First-principles data

Q: What does DFT-PBE give for GaAlNAs (Pmm2)?
A: The V/N is 17 Å^3/atom.

Task: estimate the WC result for In3AlAs4 (P3m1) (remark: doubtful: the gap is so narrow that the bands may be crossed or inverted).
Answer: calculated energy gap 0.0 eV

Q: What does revPBE+D3(BJ) give for InGa2AlS6 (R3) (remark: doubtful: it includes the strain energy of another functional's geometry)?
A: The heat of formation is -0.8 eV/atom.

Q: What does PBE+D3(BJ) give for Ag2Ga2SSe3 (P3m1)?
A: The heat of formation is 0.0 eV/atom.

Q: What does DFT-PBE give for TaNbO5 (I4mm)?
A: The calculated energy gap is 1.3 eV.

Q: What does DFT (LDA) give for Sn5ZnO6 (Cm)?
A: The hole effective mass (harmonic mean over directions) is 0.933 mₑ.

Task: estimate the DFT-PBE result for MnFeNi6 (P4/mmm) (+0.8% uniaxial strain along [001]).
Answer: net spin moment 1.3 μB/atom

Q: What does DFT (LDA) give for β-magnesium chloride (P-3m1) (biaxial ε_∥ = +1.5%, (0001) plane)?
A: The electron effective mass is 0.35 mₑ.

Q: What does DFT-PBE give for MgZnW2O8 (P2) (biaxial ε_∥ = +1%, (001) plane)?
A: The V/N is 12 Å^3/atom.

Q: What does DFT-PBE give for Lu2GaAlO6 (Cm)?
A: The V/N is 13 Å^3/atom.

Q: What does DFT-PBEsol give for HgMnSi (F-43m) (remark: not the ground state)?
A: The net spin moment is 1.5 μB/atom.

Q: What does Stillinger-Weber (force field) give for Zn2SSe (P3m1) (+1% biaxial strain in the (0001) plane)?
A: The V/N is 22 Å^3/atom.

Task: estimate the SevenNet-0 (machine-learned potential) result for Nb4Pd3P8 (P-4m2) (external pressure of 12 GPa).
Answer: V/N 15 Å^3/atom

In the lab, unstrained GaSb (zincblende, F-43m) shows a band gap of 0.75 eV (300 K, direct).
Q: What does B3LYP give for zinc blende gallium antimonide (+3% axial strain in the [110] direction)?
A: The calculated energy gap is 0.6 eV.

Q: What does r²SCAN+D3(BJ) give for TaWS2Se2 (P3m1)?
A: The average DOS within approximately ±0.4 eV of the Fermi level is 0.318 states/eV per atom.

In experiments on unstrained YN (Fm-3m), the smallest direct gap is 1.45 eV (powder, optical absorption edge).
Q: What does DFT-r2SCAN give for B1 yttrium nitride (+1.6% axial strain in the [110] direction)?
A: The calculated lowest direct bandgap is 0.969 eV.